First-principles data

barium manganese arsenide (#139) by HSEsol => cell length a 4.164 Å, unit-cell edge length c 13.359 Å [observed: a = 4.169, c = 13.473 Å (tetragonal ThCr2Si2-type, single crystal, 293 K, single-crystal x-ray diffraction)]
CdCl2 (R-3m) by r2SCAN => cell length a 3.864 Å, unit-cell edge length c 18.392 Å [observed: a = 3.846, c = 17.479 Å]
bcc tantalum metal by HSEsol => cell length a 3.280 Å [observed: a = 3.296 Å (polycrystal, 298 K)]
B2 cesium bromide by r2SCAN+rVV10 => cell length a 4.261 Å [observed: a = 4.296 Å (CsCl type)]
ThRh3 (Pm-3m) by PBE0 => cell length a 4.088 Å [observed: a = 4.146 Å (diffraction)]
NiCO3 (R-3c) by PBEsol => cell length a 4.574 Å, unit-cell edge length c 14.508 Å [observed: a = 4.612, c = 14.735 Å (diffraction)]
LiClO4 (Pnma) by LDA => cell length a 8.483 Å, lattice parameter b 6.544 Å, unit-cell edge length c 4.715 Å [observed: a = 8.645, b = 6.851, c = 4.825 Å (173 K, diffraction, on the paper's own axes)]
antimony telluroiodide (#12) by rVV10 => cell length a 13.848 Å, lattice parameter b 4.327 Å, unit-cell edge length c 9.375 Å, β 127.94 degrees [observed: a = 13.698, b = 4.229, c = 9.191 Å (monoclinic, single crystal, single-crystal XRD, on the paper's own axes)]
KTaO3 (Pm-3m) by HSE06 => cell length a 3.986 Å [observed: a = 3.989 Å (single crystal)]
tellurium tetraiodide (#141) by LDA => cell length a 16.377 Å, unit-cell edge length c 11.379 Å [observed: a = 16.12, c = 11.2 Å (tetragonal, X-ray diffraction)]
Cs3Cu2I5 (Pnma) by SCAN => cell length a 10.241 Å, lattice parameter b 11.704 Å, unit-cell edge length c 14.343 Å [observed: a = 10.147, b = 11.675, c = 14.386 Å (diffraction, on the paper's own axes)]
lutetium monosilicide (#63) by vdW-DF2 => cell length a 4.232 Å, lattice parameter b 10.434 Å, unit-cell edge length c 3.822 Å [observed: a = 4.15, c = 3.75 Å (on the paper's own axes)]
iridarsenite (iridium diarsenide) by r2SCAN+D4 => cell length a 6.067 Å, lattice parameter b 6.078 Å, unit-cell edge length c 6.169 Å, β 112.95 degrees [observed: a = 6.055, b = 6.072, c = 6.159 Å (powder, on the paper's own axes)]
layered perovskite distrontium ruthenate by BLYP => cell length a 3.934 Å, unit-cell edge length c 13.026 Å [observed: a = 3.871, c = 12.702 Å (diffraction)]
stannite Cu2CdSnSe4 (I-42m) by revPBE+D3 => cell length a 5.807 Å, unit-cell edge length c 11.353 Å [observed: a = 5.832 Å (tetragonal)]
neighborite (sodium magnesium fluoride) by OFR2 => cell length a 5.466 Å, lattice parameter b 7.600 Å, unit-cell edge length c 5.311 Å [observed: a = 5.485, b = 7.656, c = 5.349 Å (225 K, diffraction, on the paper's own axes)]